Computed values

According to PBE0, ordered Mg₀.₅Zn₀.₅Te₀.₁₂₅S₀.₁₂₅Se₀.₇₅ in Cm has a calculated bandgap of 3.02 eV.
According to r²SCAN, CdAl₂O₄ (cadmium aluminate) in P4̄2m has an atomic volume of 13.1 Å^3/atom.
According to r²SCAN, Chevrel-phase Mo₃S₄ has an atomic volume of 19.3 Å^3/atom. When Mo3S4 (R-3) is measured, the volume is 18.99 Å³/atom (diffraction).
According to HSE06+BSE, Be₂F₃I in Cm (+0.5% uniaxial strain along [010]) has a binding energy of the lowest Q = 0 exciton of 1.524 eV, an optical gap (lowest bright exciton) of 4.738 eV and a n(589 nm) with excitonic effects of 1.653.
According to PBEsol, BaCaCuGe₃Zn₄ in P4̄m2 (+3% biaxial strain in the (001) plane, other dimensions held) has an electronic DOS in a window of about ±0.4 eV centered on the Fermi energy of 0.345 states/eV per atom, an E(ε) − E(0) of 14.41 meV/atom and a mean biaxial stress (tension positive) of 3.702 GPa.
At the PET-OMat-S (machine-learned potential) level, Co₄Cr₃Fe in Pmm2 shows a ΔE vs. Fmm2 order of -3.942 meV/atom.
At the PBEsol level, F₂NbO₈Sn₂V in Cm shows a formation energy of -2.23 eV per atom.
At the r²SCAN level, ordered In₀.₅Al₀.₅Sb₀.₅As₀.₅ in Pmm2 shows a calculated bandgap of 0.56 eV.
At the PBEsol+DMFT level, Co₁₀FeNi in Pmm2 (at 15 GPa) shows a maximum long-time d-shell magnetic moment in the paramagnetic phase of 1.085 μB, a largest instantaneous d-shell magnetic moment of 2.087 μB and a quasiparticle mass enhancement 1/Z of 1.901.
According to r²SCAN, O₃Sc₄ in I4/mmm has a calculated bandgap of 0.00 eV.
According to LDA, Pb4Nb2O9 in P63/m has a harmonic average of the effective mass of holes over crystal directions of 1.300 m₀.
According to PET-OMat-S (machine-learned potential), Al₄AsB₂N₅ in P3m1 has a lowest optical phonon frequency at Γ (imaginary shown as negative) of 51.64 cm⁻¹.
At the SevenNet-0 (machine-learned potential) level, Hf2ZrTiO8 in I-42m shows an atomic volume of 11.2 Å^3/atom.
According to WC, CoO₆WY₂ in R3̄ has a net magnetization of 0.30 μB per atom.
At the rev-vdW-DF2 level, Bi₂GeSb₂Se₇ in P3m1 shows an atomic volume of 27.0 Å^3/atom.
According to r²SCAN, As₂SbSc₄Se in P2/m (+1.2% biaxial strain in the (001) plane) has an electronic DOS in a window of about ±0.2 eV centered on the Fermi energy of 0.289 states/eV per atom, an E(ε) − E(0) of 2.888 meV/atom and a mean biaxial stress (tension positive) of 1.814 GPa.